Simulation summary

compound	space group	case	lab value	theory	calculated smallest direct gap [eV]
stishovite (SiO2)	-	-	optical gap = 8.75 eV (single crystal, 290 K, optical absorption threshold)	HSE06@PBE	7.848
fluorite-type BaCl2	-	(111) face, 4.2 Å slab	-	HSE06@PBE	6.460
beta-Si3N4	-	(0001) face, 7.3 Å slab	bulk Si3N4 (Fd-3m): band gap = 5.05 eV	PBE	2.057
zinc-blende HgSe	F-43m	(110) surface, 11.1 Å film	bulk HgSe (F-43m): band gap = 0.0 eV (zero-gap material)	HSE06	0.944
cubic CaCl2	Fm-3m, No. 225	(110) face, 7.0 Å slab	bulk CaCl2 (Pnnm): band gap = 10.5 eV (single crystal, XPS and quantum yield)	PBEsol	4.292
rhombohedral RbAsF6	R-3, No. 148	(11-20) face, 11.7 Å slab	-	RPBE	5.080
monoclinic Ga4AlPAs4	Cm, No. 8	(010) face, 7.9 Å slab	-	HSE06@PBE	1.984
tetragonal Sr2ZrTiO6	I4/m, No. 87	-	-	PBE	2.759
chalcopyrite CuGaSe2	I-42d	(110) surface, 8.0 Å film	bulk CuGaSe2 (chalcopyrite, I-42d): band gap = 1.7 eV (direct)	PBE+U	1.528
monoclinic ZrSn2S6	C2/m, No. 12	2D sheet, 2 ML	-	HSE06@PBE	2.309
chalcopyrite BeSnAs2	-	(110) face, 15.8 Å slab	-	HSE06+D3(BJ)	1.344
cubic SrF2	Fm-3m	-	-	HSEsol	9.066